DFT results

compound; space group; case; lab value; functional; remark; result
BaBrI; F-43m; on the lattice of BaClI; -; DFT (PBEsol); without LO-TO splitting; highest zone-center phonon frequency 105 cm-1
PbSnSe2Te; -; sheet; -; DFT-LDA; doubtful: it includes the strain energy of another functional's geometry; formation energy -0.15 eV/atom
rock salt potassium fluoride; -; +1.5% [111] uniaxial strain, lateral dimensions fixed; unstrained KF (NaCl structure, Fm-3m): band gap 11.0 eV (approximate value); GW (G₀W₀@LDA); -; calculated smallest direct gap 10.09 eV
MoMn₅Ir₂; Amm2; under biaxial strain of +1.6% in the (010) plane, other dimensions fixed; -; DFT (PBEsol); -; "mean distance to the nearest neighbour 2.484 Å; shortest distance from Mn to its first shell of neighbours 2.442 Å; longest distance from Mn to its first shell of neighbours 2.822 Å"
zinc blende Si₀.₅Sn₀.₅; -; -; -; LAK; -; formation energy 0.19 eV/atom
Cs2Te; Fm-3m; -; -; PET-OMat-S (machine-learned potential); -; volume 61.0 Å³/atom
AuPd; P4/mmm; using the AuCu cell parameters; -; DFT (PBE); doubtful; mean Fermi velocity 4.647 10⁵ m/s
ScSbO₄; P4̄m2; -; -; MACE-MPA-0 (machine-learned potential); -; formation energy -2.29 eV/atom
La₂MnHfO₆; P4/mmm; -; -; DFT (PBE); -; net magnetic moment 0.29 μB/atom
BiPb; R3̄m; -; -; DFT (PBEsol); -; mean Fermi velocity 13.38 10⁵ m/s
Pb₃Sn₂ZnS₆; P4mm; -; -; DFT (r2SCAN); -; "density 6.182 g/cm³; mean distance to the nearest neighbour 2.637 Å; lattice constant a 4.137 Å; lattice constant c 17.53 Å; mean distance from the S site to its first shell of neighbours 2.881 Å"
rhombohedral BiAlO₃; R3c; -; -; DFT (PBE); without LO-TO splitting; highest zone-center phonon frequency 696 cm-1
Pd4Se3S5; R3; +2% biaxial strain in the (10-10) plane; -; PET-OMat-S (machine-learned potential); -; volume 19.0 Å³/atom
Bi4Sb2Te9; C2/m; -3% uniaxial strain along [010]; -; PBE+D3(BJ); -; "energy relative to the unstrained cell 4.812 meV/atom; uniaxial stress, positive in tension -1.585 GPa"
Co2SSe; P4mm; -; -; DFT-LDA; doubtful; net magnetic moment 0.04 μB/atom
α-trilithium hexahydroaluminate; -; +3% [0001] uniaxial strain, lateral dimensions fixed; -; DFT (PBEsol); -; mean electron effective mass 0.61 m_e
In₂CO; P4/mmm; (001)-plane biaxial strain: -1%; -; MACE-MPA-0 (machine-learned potential); -; "energy relative to the unstrained cell 1.681 meV/atom; mean in-plane stress, positive in tension -2.038 GPa"
Au3In2; P-3m1; +1% uniaxial strain along [11-20], other dimensions held; -; DFT (PBE); -; "density of states within about 0.2 eV of the Fermi level 0.298 states/eV per atom; energy relative to the unstrained cell 0.596 meV/atom; uniaxial stress, positive in tension 0.897 GPa"
SnSi3O8; C2/m; +1.5% shear strain between [100] and [010]; -; DFT (PBE); -; mean electron effective mass 0.35 m_e
CoCu₅Sn₆; P3̄m1; uniaxial strain ε = +2% along [11̄00]; -; r2SCAN+rVV10; -; density of states within about 0.4 eV of the Fermi level 0.429 states/eV per atom
galena (lead monosulfide); -; -; smallest direct gap 0.41 eV (rocksalt, 300 K); GW (G₀W₀@LDA); -; calculated smallest direct gap 0.870 eV
glaserite-type K₃NaCr₂O₈; -; +3% [0001] uniaxial strain, lateral dimensions fixed; -; DFT-LDA; doubtful; hole mass (harmonic mean over directions) 3.916 m_e
ordered Ga₀.₂₅Al₀.₇₅N; P3m1; -; Ga0.25Al0.75N (alloy, wurtzite, P63mc): band gap 5.25 eV (film, 300 K, deep-UV photoluminescence); hybrid DFT (HSE06); -; calculated smallest direct gap 4.705 eV
Mn₂V₂CP₂; P6̄2m; -; -; DFT (PBE); -; largest spin moment on one atom 1.930 μB